CoGdSi in P4/nmm, no. 129; r2SCAN+SOC; N(E) within ~0.2 eV of E_F: 0.576 states/eV per atom; highest spin moment of any atom: 6.902 Bohr magnetons; maximum magnitude of the site-projected orbital moment: 0.015 Bohr magnetons
orthorhombic tridymite (SiO2) in C2221, no. 20, at 3 gigapascals; hybrid DFT (HSE06); theoretical min. direct gap: 7.691 eV; vs observed: SiO2 (P42/mnm) at ambient pressure: optical gap 8.75 eV (single crystal, 290 K, optical absorption threshold)